Simulation summary

NbAs (I41md, tetragonal), biaxial ε∥ = +2%, (110) plane / PW91 / V/N: 18.3 Å³/atom [measured: unstrained NbAs (I41md): volume = 17.39 Å³/atom (diffraction)]
ordered Ge0.5Si0.5P (P3m1, trigonal), pressurized to 1 GPa / rVV10 / V/N: 23.0 Å³/atom
NaN3 (C2/m, monoclinic), pressurized to 6 GPa / DFT (PBEsol) / V/N: 11.7 Å³/atom
PbGeNAs (P3m1, trigonal) / PET-OMat-S (machine-learned potential) / V/N: 19.9 Å³/atom
Ga3PAsSb (Cm, monoclinic) / DFT (PBEsol) / V/N: 23.6 Å³/atom
Al2AsSb (P3m1) / PET-OMat-S (machine-learned potential) / V/N: 26.8 Å³/atom
TaWMo2N4 (Pmm2, orthorhombic) / DFT (PBE) / V/N: 10.4 Å³/atom
In3V3N8 (Pm, monoclinic) / MACE-MPA-0 (machine-learned potential) / V/N: 14.9 Å³/atom
ordered Mg0.75Zn0.25O (Cmmm, orthorhombic) / DFT (PBE) / V/N: 9.7 Å³/atom
AgGaSeTe (Cc, monoclinic) / MACE-MPA-0 (machine-learned potential) / V/N: 28.7 Å³/atom
V2CSi (R-3m, rhombohedral), biaxial ε∥ = +1.5%, (0001) plane / DFT (PBEsol) / V/N: 11.5 Å³/atom
ordered Hf0.5Ti0.5NbC2 (C2/m, monoclinic), biaxial ε∥ = -0.5%, (100) plane / MACE-MPA-0 (machine-learned potential) / V/N: 11.3 Å³/atom
PtNi3Si4 (Cmc21, orthorhombic), +1.6% uniaxial deformation along [010] / GFN1-xTB (tight binding) (remark: doubtful: it relaxed to a cell whose proportions differ from the given one's by over 8%) / V/N: 14.6 Å³/atom
ThSbTe (P4/nmm, tetragonal), biaxial ε∥ = +1%, (001) plane / DFT (PBEsol) / V/N: 29.2 Å³/atom
In3GaSe3S (P3m1), +1.5% biaxial strain in the (0001) plane / PBE+D3(BJ) / V/N: 28.0 Å³/atom
Ga2S2Se (P-3m1, trigonal), pressurized to 2 GPa / rVV10 / V/N: 22.4 Å³/atom
Ti2MoN3 (P-3m1, trigonal), pressurized to 10 GPa / MACE-MPA-0 (machine-learned potential) / V/N: 9.4 Å³/atom
SnGe3 (P-4m2), +2% biaxial strain in the (100) plane / optB88-vdW / V/N: 28.0 Å³/atom
rock-salt TiC (Fm-3m) / DFT-LDA / V/N: 9.7 Å³/atom [measured: volume = 10.13 Å³/atom (diffraction)]
W2SO9 (Cmmm, orthorhombic) / DFT (PBE) / V/N: 13.4 Å³/atom
GeSb2S2Te2 (R3m, rhombohedral) / rev-vdW-DF2 / V/N: 26.3 Å³/atom
NaLaHf2O6 (P4/mmm, tetragonal) / DFT (PBEsol) / V/N: 13.3 Å³/atom
Ba2HfZrO6 (Fm-3m) / DFT (PBEsol) / V/N: 14.5 Å³/atom
Mn2FeCo (Pmm2, orthorhombic) / DFT (PBE) (remark: doubtful) / V/N: 10.4 Å³/atom
Sc3FeC4 (Immm, orthorhombic) / DFT-LDA / V/N: 10.5 Å³/atom [measured: volume = 11.16 Å³/atom (293 K, diffraction)]
Ag2In2Bi (Cm, monoclinic) / PET-OMAD-S (machine-learned potential) / V/N: 22.5 Å³/atom
AgAlO2 (P3m1, trigonal) / DFT (PBE) / V/N: 12.9 Å³/atom [measured: AgAlO2 (P63/mmc): volume = 11.09 Å³/atom (diffraction)]
ordered NbS0.5SeTe0.5 (P3m1, trigonal), ordering with P3m1 symmetry, 19% of pairs unlike / rev-vdW-DF2 / V/N: 22.5 Å³/atom
LaYPt4Ga4 (P4mm, tetragonal) / r2SCAN meta-GGA / V/N: 18.8 Å³/atom
Bi3Sb5 (Cm), Cm order with 42% unlike pairs / SevenNet-l3i5 (machine-learned potential) / V/N: 34.1 Å³/atom
Heusler LuAu2In / SevenNet-l3i5 (machine-learned potential) / V/N: 20.8 Å³/atom [measured: volume = 19.84 Å³/atom (diffraction)]
ordered Zr0.25Ti0.75Si0.75Ge0.25 (Pm, monoclinic), biaxial ε∥ = +0.75%, (010) plane / DFT (PBEsol) / V/N: 15.7 Å³/atom